Sr2CuO2Br2 in I4/mmm / r2SCAN+D4 / local spin moment on Cu: 0.50 μB
hcp Tm / DFT-LDA / longitudinal sound speed cl: 3.00 km/s / shear-wave speed: 1.77 km/s / Debye temperature: 194 K [observed: longitudinal speed of sound = 3.009 km/s (293 K), transverse speed of sound = 1.77 km/s, Debye temperature = 200 K]
double perovskite Cs2NaBiCl6 / revTPSS / length of lattice vector a: 10.981 Å [observed: a = 10.843 Å (298 K, diffraction)]
LaCoGe3 in I4mm / r2SCAN meta-GGA / magnetic moment per atom: 0.00 μB per atom
δ-TiH2 in Fm-3m / vdW-DF2 / volume: 7.7 Å³ per atom [observed: volume = 7.42 Å³/atom (diffraction)]
InNbO4 in P2/c / HSE06 hybrid DFT / isotropic shear modulus: 69.7 GPa / isotropic Young's modulus: 186 GPa / isotropic Poisson's ratio: 0.334 / elastic stiffness coefficient c11: 276 GPa / elastic stiffness coefficient c12: 151 GPa / elastic stiffness coefficient c13: 157 GPa
chalcopyrite CdGeAs2 / LAK / length of lattice vector a: 6.095 Å / lattice constant c: 11.526 Å [observed: a = 5.943, c = 11.217 Å (chalcopyrite, 298 K)]
Ca2CuO3 in Immm / optB88-vdW / E_f: -2.47 eV per atom
rock-salt ZrC in Fm-3m / OFR2 / longitudinal sound speed cl: 8.35 km/s / shear-wave speed: 5.11 km/s / Debye temperature: 714 K [observed: longitudinal speed of sound = 8.24 km/s (298 K), Debye temperature = 699 K (experimental value quoted from Chang)]
B1 SrS, at the r2SCAN+rVV10 geometry / LAK / computed minimum vertical gap between the valence and conduction bands: 3.58 eV [observed: smallest direct gap = 4.83 eV (NaCl structure, 2 K, at X)]
malayaite (CaSnSiO5) / HSE06+D3 / E_f: -2.69 eV per atom
Tl2O3 in Ia-3, on the r2SCAN structure / HSE06 hybrid DFT / computed energy band gap: 0.23 eV [observed: band gap = 1.6 eV (avicennite)]
orthorhombic Sb2Se3 / rev-vdW-DF2 (remark: without LO-TO splitting) / maximum zone-center phonon frequency (no LO-TO splitting): 212 1/cm [observed: highest zone-centre phonon = 213 cm⁻¹ (at 300 K, by Raman spectroscopy, on a single crystal)]
RbPb2Br5 in I4/mcm, at the r2SCAN+rVV10 geometry / r2SCAN0 / computed minimum vertical gap between the valence and conduction bands: 4.92 eV [observed: optical gap = 3.47 eV (polarized optical absorption edge)]
spinel CdCr2Se4 / optB86b-vdW / E_f: -0.53 eV per atom
zinc-blende AlP, structure relaxed at the r²SCAN level / an optimally tuned hybrid / computed minimum vertical gap between the valence and conduction bands: 4.44 eV [observed: smallest direct gap = 3.63 eV (zincblende, at zone centre, extrapolated to 0 K)]
Co2Al5 in P63/mmc / vdW-DF2 / local spin moment on Co: 0.00 μB
Ni3TeO6 in R3 / r2SCAN meta-GGA / E_f: -1.20 eV per atom [observed: formation enthalpy = -1265 kJ/mol (powder, 298 K, transpiration vapour pressure)]
Heusler Co2FeGe in Fm-3m / revPBE+D3 / volume: 11.3 Å³ per atom
TmPt2 in Fd-3m / revPBE / volume: 18.9 Å³ per atom [observed: volume = 17.97 Å³/atom (diffraction)]
Co2B in I4/mcm / BEEF-vdW / local spin moment on Co: 1.24 μB [observed: ordered moment = 0.764 μB (for Co, saturation magnetization)]
Pb3(B3O7)(NO3) in Pnma / PBE+D3 / volume: 13.8 Å³ per atom [observed: volume = 13.46 Å³/atom (293 K, diffraction)]
CsB3O5 in P212121, structure relaxed at the r²SCAN level / G0W0 from PBE / computed minimum vertical gap between the valence and conduction bands: 8.59 eV [observed: optical gap = 7.42 eV (absorption edge)]
colquiriite-type LiSrAlF6 / GGA-PBEsol / elastic stiffness coefficient c33: 101 GPa / elastic stiffness coefficient c44: 43.8 GPa / elastic stiffness coefficient c66: 31.1 GPa
L10 FePt in P4/mmm / revPBE / magnetic moment per atom: 1.68 μB per atom [observed: net moment = 1.7 μB/atom]
calciotantite (CaTa4O11), at the r2SCAN+rVV10 geometry / r2SCAN meta-GGA (remark: of the electrons alone, at long wavelengths) / optical refractive index: 2.18 / Δn: 0.0600
2-MnP4 in P-1 / vdW-DF2 / volume: 16.1 Å³ per atom [observed: volume = 14.61 Å³/atom (diffraction)]
β-FeB in Pnma / revPBE / isotropic shear modulus: 139 GPa / isotropic Young's modulus: 356 GPa / isotropic Poisson's ratio: 0.282 / elastic stiffness coefficient c11: 362 GPa / elastic stiffness coefficient c12: 230 GPa / elastic stiffness coefficient c13: 173 GPa [observed: Young's modulus = 343 GPa (298 K), Poisson's ratio = 0.15]
CuAlTe2 in I-42d / revPBE+D3 / length of lattice vector a: 5.969 Å / lattice constant c: 11.865 Å [observed: a = 5.976, c = 11.8 Å (chalcopyrite, 298 K)]
NaLiHSiB3O8 in P21/c / GGA-PBEsol / volume: 9.9 Å³ per atom [observed: volume = 9.90 Å³/atom (298 K, diffraction)]
trirutile-type NiTa2O6 / rev-vdW-DF2 / E_f: -2.51 eV per atom
C54 TiSi2 in Fddd / AM05 / length of lattice vector a: 4.745 Å / lattice parameter b: 8.138 Å / lattice constant c: 8.505 Å [observed: a = 4.8, b = 8.268, c = 8.552 Å (diffraction, on the paper's own axes)]